First-principles data

With BEEF-vdW, we obtain for monoclinic intermetallic CoPtCu (space group C2/m, No. 12) a magnetic moment of 0.6 μB per atom.
With rVV10, we obtain for a nanosheet of Mn2Ga2Se5 (manganese gallium selenide) (bilayer, parallel stacking, Se over Ga) a magnetic moment of 1.0 μB per atom.
With PBEsol+SOC, we obtain for tetragonal intermetallic CoNiGa2 (space group P4/mmm, No. 123) ((3+3) SL) a magnetic moment of 0.0 μB per atom.
Calculations on L21 SnCo2Ti with r2SCAN meta-GGA yield a magnetic moment of 0.5 μB per atom. Experimentally, it has a saturation moment per atom of 0.4875 μB (L2_1 full Heusler).
With HISS, we obtain for cubic intermetallic MgCoNiIn (space group F-43m, No. 216) a magnetic moment of 0.4 μB per atom.
With optB86b-vdW, we obtain for CrMnP2 (space group Pmn21) a magnetic moment of 0.3 μB per atom.
Calculations on orthorhombic CoNiSi2 (cobalt nickel silicide) (space group Pmm2, No. 25) ((1+1) SL) with r2SCAN meta-GGA yield a magnetic moment of 0.1 μB per atom.
Calculations on Eu4Bi2O (space group I4/mmm) with r2SCAN meta-GGA yield a magnetic moment of 4.0 μB per atom.
With GGA-PBEsol, we obtain for rhombohedral SmScP2 (samarium scandium phosphide) (space group R-3m, No. 166) a magnetic moment of 1.3 μB per atom.
Calculations on half-Heusler PdTmSb with PBEsol+SOC yield a magnetic moment of 0.5 μB per atom.
With SOGGA, we obtain for PtRhCo8 (space group P21/m) (2 + 2 superlattice) a magnetic moment of 1.5 μB per atom.
With r2SCAN meta-GGA, we obtain for monoclinic intermetallic ScTiAu2 (space group P2/m, No. 10) ((2+2) SL) a magnetic moment of 0.3 μB per atom.
With HSE06 hybrid DFT, we obtain for orthorhombic intermetallic Sc3Ru2Fe (space group Cmmm, No. 65) a magnetic moment of 0.4 μB per atom.
Calculations on monoclinic TiCr2Te2Se2 (space group P2_1/m, No. 11) ((2+2) SL) with GGA-PBEsol yield a magnetic moment of 0.9 μB per atom.
Calculations on PtCo3 (space group Pm-3m) with r2SCAN meta-GGA yield a magnetic moment of 1.6 μB per atom.
Calculations on tetragonal intermetallic Zr2Ti2Mn3Rh (space group P4mm, No. 99) ((2+2) SL) with GGA-PBEsol yield a magnetic moment of 0.1 μB per atom.
With r2SCAN meta-GGA, we obtain for anti-ThCr2Si2-type BiGd2O2 a magnetic moment of 2.8 μB per atom.
Calculations on orthorhombic intermetallic MnIr5 (space group Cmmm, No. 65) with BEEF-vdW yield a magnetic moment of 0.3 μB per atom.
With DFT-LDA, we obtain for hexagonal intermetallic BaCo3Pb2 (space group P6/mmm, No. 191) (remark: doubtful) a magnetic moment of 0.1 μB per atom.
With revTPSS, we obtain for Zr4CoRh (space group P4/mmm) (1 + 1 superlattice) a magnetic moment of 0.1 μB per atom.
Calculations on tetragonal intermetallic FeNi4 (space group I4/m, No. 87) with AM05+SOC yield a magnetic moment of 1.0 μB per atom. Measurements on Fe0.2Ni0.8 (alloy, Fm-3m) find a saturation moment per atom of 1.06 μB (magnetization below 5 K).
With SCAN, we obtain for triclinic MgMnMo2O8 (magnesium manganese molybdenum oxide) (space group P-1, No. 2) ((2+2) SL) (remark: not the ground state) a magnetic moment of 0.4 μB per atom.
With GGA-PBEsol, we obtain for CdNiSn2N4 (space group P2221) (2 + 2 superlattice) a magnetic moment of 0.2 μB per atom.
With HSE06 hybrid DFT, we obtain for Heusler Co2FeGe a magnetic moment of 1.5 μB per atom. In the lab, it shows a net moment of 1.44 μB/atom.
Calculations on tetragonal intermetallic NiPtAuZn (space group P4/mmm, No. 123) ((1+1) SL) with rSCAN yield a magnetic moment of 0.2 μB per atom.
Calculations on tetragonal intermetallic Ti2MoCo (space group P4/mmm, No. 123) with GGA-PBEsol yield a magnetic moment of 0.1 μB per atom.
Calculations on orthorhombic intermetallic Mn10FeCo (space group Cmmm, No. 65) ((2+2) SL) with r2SCAN meta-GGA (remark: doubtful: it relaxed to a cell whose proportions differ from the given one's by over 8%) yield a magnetic moment of 1.6 μB per atom.
With r2SCAN meta-GGA, we obtain for CsMnBr3 (space group P63/mmc) (remark: not the ground state) a magnetic moment of 1.0 μB per atom.
Calculations on MnIr2Co (space group P4/mmm) with r2SCAN+rVV10 (remark: doubtful) yield a magnetic moment of 0.1 μB per atom.
With LDA (VWN), we obtain for a sheet of CrSCl (two layers, turned 180°, Cl over Cl) a magnetic moment of 1.0 μB per atom.
Calculations on monoclinic Au2MnRhS4 (gold manganese rhodium sulfide) (space group P2/c, No. 13) ((2+2) SL) with optPBE-vdW yield a magnetic moment of 0.3 μB per atom.
With HSE06 hybrid DFT, we obtain for hexagonal intermetallic UAuSn (space group P6_3/mmc, No. 194) a magnetic moment of 1.0 μB per atom.